Task: estimate the MACE-MPA-0 (machine-learned potential) result for Al4P2BiSb (Pmm2) (uniaxial [010] strain of -1.2%) (remark: without LO-TO splitting).
Answer: highest Γ-point phonon frequency 370 1/cm

Task: estimate the PBE result for CaF2 (Fm-3m) (+1% uniaxial strain along [001], other dimensions held) (remark: without LO-TO splitting).
Answer: highest Γ-point phonon frequency 306 1/cm
In experiments on unstrained CaF2 (fluorite, Fm-3m), the highest zone-centre phonon is 323 cm⁻¹ (single crystal, 300 K, Raman spectroscopy).

Q: What does EAM (force field) give for Al2Cu (I4/mmm) (remark: without LO-TO splitting)?
A: The highest Γ-point phonon frequency is 323 1/cm.

Task: estimate the PBEsol result for Li2SbNbO6 (R-3) (remark: without LO-TO splitting).
Answer: highest Γ-point phonon frequency 822 1/cm

Q: What does LDA give for ZnCl2 (R-3m) (remark: without LO-TO splitting)?
A: The highest Γ-point phonon frequency is 268 1/cm.

Q: What does WC give for CaPbF4 (R-3m) (remark: without LO-TO splitting)?
A: The highest Γ-point phonon frequency is 331 1/cm.

Q: What does r²SCAN give for CdSbS2Br (C2/m) ([100] axis strained by +3%, remaining dimensions unchanged) (remark: without LO-TO splitting)?
A: The highest Γ-point phonon frequency is 330 1/cm.

Task: estimate the WC result for hexagonal CdTe (P63mc) (biaxial ε_∥ = +1.6%, (0001) plane) (remark: without LO-TO splitting).
Answer: highest Γ-point phonon frequency 148 1/cm
Experiment gives unstrained CdTe (F-43m) a highest zone-centre phonon of 141 cm⁻¹ (Raman scattering).

Task: estimate the PBE+D3(BJ) result for cubic perovskite RbCdF3 (remark: without LO-TO splitting).
Answer: highest Γ-point phonon frequency 404 1/cm

Task: estimate the PET-OMat-S (machine-learned potential) result for LaBiS3 (P3m1) (on the lattice of LaYS3) (remark: without LO-TO splitting).
Answer: highest Γ-point phonon frequency 256 1/cm

Task: estimate the PBE result for rock-salt ZrN (Fm-3m) (remark: without LO-TO splitting).
Answer: highest Γ-point phonon frequency 477 1/cm

Task: estimate the PBE result for Heusler MgNi2In (remark: without LO-TO splitting).
Answer: highest Γ-point phonon frequency 272 1/cm

Task: estimate the PBEsol result for AgCl (Pm-3m) (remark: without LO-TO splitting).
Answer: highest Γ-point phonon frequency 77 1/cm
When AgCl (Fm-3m) is measured, the highest zone-centre phonon is 119 cm⁻¹ (25 K, far-infrared reflection).

Q: What does PBEsol give for Zn3S2Se (P3m1) (remark: without LO-TO splitting)?
A: The highest Γ-point phonon frequency is 331 1/cm.

Q: What does PET-OMAD-S (machine-learned potential) give for ZrTi2VSi4 (Pmmm) (remark: without LO-TO splitting)?
A: The highest Γ-point phonon frequency is 403 1/cm.

Q: What does SevenNet-l3i5 (machine-learned potential) give for Nb2S5 (I4/mmm) (remark: without LO-TO splitting)?
A: The highest Γ-point phonon frequency is 481 1/cm.

Task: estimate the SevenNet-0 (machine-learned potential) result for Hf5TaN6 (Amm2) (remark: without LO-TO splitting).
Answer: highest Γ-point phonon frequency 638 1/cm

Task: estimate the PET-OMat-S (machine-learned potential) result for Cr3TaNb2C6 (P-6) (remark: without LO-TO splitting).
Answer: highest Γ-point phonon frequency 757 1/cm

Task: estimate the EAM (force field) result for Fe2Co2Pd3 (I4mm) (remark: without LO-TO splitting).
Answer: highest Γ-point phonon frequency 284 1/cm

Task: estimate the MACE-MPA-0+D3(BJ) (machine-learned potential) result for GaLuO3 (Cm) (remark: doubtful: the cells may differ in a second way, such as a distortion that only some of them made, so their differences needn't come from the stated change; without LO-TO splitting).
Answer: highest Γ-point phonon frequency 654 1/cm

Q: What does PBE give for CuGaSiO4 (Cc) (biaxial ε_∥ = +1.5%, (001) plane) (remark: without LO-TO splitting)?
A: The highest Γ-point phonon frequency is 949 1/cm.

Q: What does GFN1-xTB (tight binding) give for Al3PAs2 (P3m1) (remark: without LO-TO splitting)?
A: The highest Γ-point phonon frequency is 425 1/cm.

Q: What does PBEsol give for wurtzite AlAs (P63mc) (remark: without LO-TO splitting)?
A: The highest Γ-point phonon frequency is 357 1/cm.
As measured, AlAs (zinc blende, F-43m) has a highest zone-centre phonon of 363 cm⁻¹ (Raman).

Task: estimate the vdW-DF-C09 result for zinc-blende CdSe (F-43m) (-3% uniaxial strain along [001]) (remark: without LO-TO splitting).
Answer: highest Γ-point phonon frequency 181 1/cm
When unstrained CdSe (zincblende, F-43m) is measured, the zone-centre TO phonon is 169 cm⁻¹ (300 K).

Task: estimate the r²SCAN result for YAlN2 (R-3m) (remark: without LO-TO splitting).
Answer: highest Γ-point phonon frequency 644 1/cm

Task: estimate the PET-OMat-S (machine-learned potential) result for fluorite-type SnO2 (Fm-3m) (remark: without LO-TO splitting).
Answer: highest Γ-point phonon frequency 504 1/cm
As measured, SnO2 (rutile, P42/mnm) has a highest zone-centre phonon of 777 cm⁻¹ (single crystal, B2g mode).

Q: What does PBE+D3 give for B1 AlN (remark: without LO-TO splitting)?
A: The highest Γ-point phonon frequency is 458 1/cm.
As measured, AlN (F-43m) has a highest zone-centre phonon of 646 cm⁻¹ (film, infrared spectroscopic ellipsometry).

Task: estimate the GFN1-xTB (tight binding) result for SnSi4C5 (R3m) (remark: without LO-TO splitting).
Answer: highest Γ-point phonon frequency 862 1/cm

Q: What does r²SCAN give for gamma-MoC (P-6m2) (remark: without LO-TO splitting)?
A: The highest Γ-point phonon frequency is 607 1/cm.

Q: What does PET-OMat-S (machine-learned potential) give for Co2NiCu (Cm) (remark: without LO-TO splitting)?
A: The highest Γ-point phonon frequency is 285 1/cm.

Task: estimate the PBE result for a sheet of TlBr (remark: without LO-TO splitting).
Answer: highest Γ-point phonon frequency 105 1/cm

Q: What does GFN1-xTB (tight binding) give for B20 CoSi (P213) (remark: without LO-TO splitting)?
A: The highest Γ-point phonon frequency is 410 1/cm.
In experiments on it, the highest zone-centre phonon is 423.4 cm⁻¹ (B20 cubic, single crystal, 40 K, inelastic neutron scattering).